Computed values

crystal, space group, system, method, remark, result, lab value
Ba2AuP, "R3m, no. 160", -, optB88-vdW, -, ΔH_f -1.0 eV per atom, -
SrNb2Pt2, "I4/mmm, no. 139", -, HISS, -, electronic density of states near the Fermi level (within about 0.2 eV) 0.696 states/eV per atom, -
Mg3V2O8, "Cmce, no. 64", +0.5% biaxial strain in the (100) plane, DFT-PBEsol, -, frequency of the lowest Γ-point optical mode (negative values denote imaginary frequencies) 136.8 cm⁻¹; mean electronic dielectric constant ε_∞ 3.791; direction-averaged n(0) 1.947, -
Ba2GeTe4, P21/m, -, DFT-PBEsol, -, ΔH_f -1.0 eV per atom, -
PtSnSeS2, C2/m, "-2.25% biaxial strain in the (010) plane, other dimensions held", HISS, -, computed energy band gap 2.4 eV, -
hexagonal Ni3Sn, -, +1.6% biaxial strain in the (0001) plane, DFT-r2SCAN, without LO-TO splitting, maximum zone-center phonon frequency (no LO-TO splitting) 273 cm⁻¹, -
Na2SeS, P63mc, -, DFT (LDA), -, modulus of rigidity (Hill average) 14.76 GPa; Hill-averaged Young's modulus 38.18 GPa; ω_max(Γ) of the simulation cell 344.0 cm⁻¹; formation energy referenced to the P63/mmc phases of NaSe and NaS 11.48 meV atom⁻¹; Poisson's ratio (Voigt–Reuss–Hill average) 0.293; longitudinal wave velocity of the polycrystalline aggregate 4.110 km s⁻¹, -
SnSi2Ge3, Cm, +1% biaxial strain in the (001) plane, DFT-PBEsol, -, E_strain 2.019 meV atom⁻¹; mean in-plane stress (negative in compression) 1.362 GPa, -
wurtz-stannite Cu2CdSiS4, -, at 10 GPa, DFT-r2SCAN, -, volume per atom 17 Å^3/atom, Cu2CdSiS4 (Pmn21) at ambient pressure: volume 19.24 Å³/atom (diffraction)
SrCu2, I41/amd, -, PET-MAD-S 1.6 (machine-learned potential), -, volume per atom 22 Å^3/atom, -
ZnCd4SeTe4, Imm2, -, DFT-r2SCAN, -, effective mass of electrons 0.09 mₑ, -
CdSc2SeTe3, "P1, no. 1", -, DFT (LDA), -, effective mass of electrons 1.03 mₑ, -